Computed values

CoI2·2H2O [P-1] / HSE06 / computed least direct gap: 3.10 eV / computed band gap with spin-orbit coupling: 3.01 eV
TlHfSe2F [P21/m] / r²SCAN+rVV10 / formation energy: -1.83 eV/atom
FrAgGeO3 [C2/m] / r²SCAN + SOC / valence spin splitting: 0.00 meV / valence spin splitting coefficient α: 0.00 eV Å / conduction spin splitting: 0.00 meV / conduction spin splitting coefficient α: 0.00 eV Å
intermetallic TiAl$_{28}$ [I$\bar{4}$3m, cubic] / r2SCAN / nearest neighbours (Al–Al): 2.58 Å / nearest neighbours (Ti–Al): 2.92 Å
antimony trifluoride [C2/m, monoclinic] / r²SCAN+rVV10 / nearest neighbours (Sb–F): 1.94 Å
ferroelectric ammonium sulfate / r²SCAN + SOC / valence spin splitting: 0.00 meV / conduction spin splitting: 0.00 meV
cesium bismuth fluoride CsBi$_{4}$F$_{13}$ [I$\bar{4}$, tetragonal] / HSE06 / computed band gap: 6.47 eV
RaAsF [Cmcm] / r²SCAN+rVV10 / interband ε2 (0.5 eV): 2.9 / interband ε2 (0.75 eV): 0.86 / interband ε2 (1 eV): 0.37 / interband ε2 (1.25 eV): 0.26 / interband ε2 (1.5 eV): 0.27 / interband ε2 (2 eV): 0.22
C$_{4}$H$_{11}$N$_{9}$O$_{8}$ [P$\bar{1}$, triclinic] / r²SCAN+rVV10 / volume: 9.2 Å³/atom [experiment: volume 9.83 Å³/atom (173 K, diffraction)]
lithium dysprosium rhodium antimonide LiDyRhSb [F$\bar{4}$3m, cubic] / r2SCAN / formation energy: -0.94 eV/atom
C$_{7}$H$_{14}$Cl$_{2}$N$_{6}$OS$_{2}$ [P$\bar{1}$, triclinic] / r²SCAN+rVV10 / mean Bader charge (C): 0.55 e / mean Bader charge (H): 0.36 e / mean Bader charge (O): -1.18 e / mean Bader charge (N): -1.11 e / mean Bader charge (S): 0.26 e / mean Bader charge (Cl): -0.76 e
thallium fluoride Tl$_{2}$F$_{3}$ [C2/m, monoclinic] / r2SCAN / distance to the next valence band: 0.30 eV
intermetallic Fe$_{5}$Ni [P4/mmm, tetragonal] / r2SCAN / states at the Fermi level per eV per atom of its element (Fe 3d): 0.61 / states at the Fermi level per eV per atom of its element (Ni 3d): 0.29
Sr2Bi3 [Immm] / r²SCAN+rVV10 / mean interband ε2 from 800 to 2500 nm: 7.2
cesium calcium neptunium selenide Cs$_{3}$Ca$_{2}$NpSe$_{6}$ [C2/m, monoclinic] / r²SCAN+rVV10 shifted to the HSE06 gap / computed onset above band gap: 0.34 eV / onset of direct absorption at 10 per μm: 2.13 eV / direct absorption at 589 nm: 6.0 per μm / efficiency of an ideal solar cell 0.5 μm thick by direct absorption: 21.3 %
ScHfPt4Al2 [P-6m2] / r2SCAN / permittivity at 633 nm (ε1): 5.3 / permittivity at 633 nm (ε2): 13
intermetallic Mg$_{2}$MnNi$_{3}$ [P6$_{3}$/mmc, hexagonal] / r2SCAN / interband ε2 (3 eV): 13 / interband ε2 (5 eV): 5.5
intermetallic Ru$_{2}$IrGa$_{4}$ [I4/mmm, tetragonal] / r2SCAN / unscreened plasma energy of free electrons: 4.50 eV / least unscreened plasma energy over polarisations: 3.90 eV / lowest plasmon: 20.24 eV / sunlight absorbed by an opaque piece: 43 % / daylight through a 10 nm film: 17 % / width of hyperbolic range: 0.00 eV
Zn2AlO2N [Cmc21] / HSE06 / computed least direct gap: 3.31 eV / computed band gap with spin-orbit coupling: 3.30 eV
rubidium lithium chromium oxide RbLiCrO$_{4}$ [P6$_{3}$, hexagonal] / r2SCAN / hole mass (in the ab plane): 19 m_e / hole mass (along c): 3.0 m_e
Cd$_{2}$GeBr$_{6}$ [P$\bar{3}$1m, trigonal] / r²SCAN+rVV10 / energy above hull: 10 meV/atom / cohesive energy: 2.61 eV/atom / density: 4.95 g/cm³
intermetallic SrY$_{2}$Ag$_{2}$Al$_{7}$ [R$\bar{3}$m, rhombohedral] / r2SCAN / volume: 20.1 Å³/atom
niobium cobalt aluminum silicide Nb$_{3}$CoAl$_{3}$Si$_{2}$ [P$\bar{6}$2m, hexagonal] / r2SCAN / mean Bader basin volume (Nb): 15.3 Å³ / mean Bader basin volume (Co): 22.5 Å³ / mean Bader basin volume (Al): 6.8 Å³ / mean Bader basin volume (Si): 21.4 Å³
C$_{22}$H$_{34}$N$_{2}$Ni$_{2}$O$_{20}$ [P$\bar{1}$, triclinic] / r²SCAN+rVV10 / shear modulus: 12.6 GPa / Young's modulus: 33.3 GPa / Poisson ratio: 0.32 / density: 1.85 g/cm³ / hydrostatic bulk modulus: 22.2 GPa / universal anisotropy index: 4.1
VMgTeO$_{6}$ [P$\bar{3}$1c, trigonal] / r2SCAN / bulk modulus: 128 GPa
GdVO4 [P4/nbm] / r2SCAN / elastic constant (C11): 209 GPa / elastic constant (C12): 99.3 GPa / elastic constant (C13): 116 GPa / elastic constant (C33): 268 GPa / elastic constant (C44): 72.5 GPa / elastic constant (C66): 54.8 GPa
manganese platinum boride Mn$_{2}$Pt$_{6}$B [Fm$\bar{3}$m, cubic] / r2SCAN / interband ε2 (3 eV): 13 / interband ε2 (5 eV): 6.6
lanthanum bismuth oxide La$_{2}$Bi$_{7}$O$_{14}$ [P1, triclinic] / r²SCAN+rVV10 / elastic constant (C24): 1.7 GPa / elastic constant (C25): 1.6 GPa / elastic constant (C26): 0.8 GPa / elastic constant (C34): 0.9 GPa / elastic constant (C35): -1.7 GPa / elastic constant (C36): 0.0 GPa
scandium palladium antimonide Sc$_{6}$PdSb$_{2}$ [P$\bar{6}$2m, hexagonal] / r2SCAN / formation energy: -0.79 eV/atom
strontium gallium germanide Sr$_{2}$Ga$_{3}$Ge [Pmm2, orthorhombic] / r2SCAN / shear modulus: 43.2 GPa / Young's modulus: 101 GPa / Poisson ratio: 0.17 / density: 5.02 g/cm³ / hydrostatic bulk modulus: 49.1 GPa / universal anisotropy index: 0.40
Sr4Zn3Sb8 [I-42m] / r²SCAN+rVV10 / unscreened plasma energy of free electrons: 4.28 eV / least unscreened plasma energy over polarisations: 0.94 eV / lowest plasmon: 2.12 eV / width of clear window above plasmon: 0.00 eV / sunlight absorbed by an opaque piece: 48 % / daylight through a 10 nm film: 67 %
intermetallic La$_{3}$Mg$_{3}$Pd$_{2}$In [P$\bar{6}$2m, hexagonal] / r2SCAN / electrons per atom (filled shells, In 5s): 1.4 / band centre from the Fermi level (filled shells, In 5s): -5.93 eV / electrons per atom (filled shells, In 5p): 3.2 / band centre from the Fermi level (filled shells, In 5p): -1.96 eV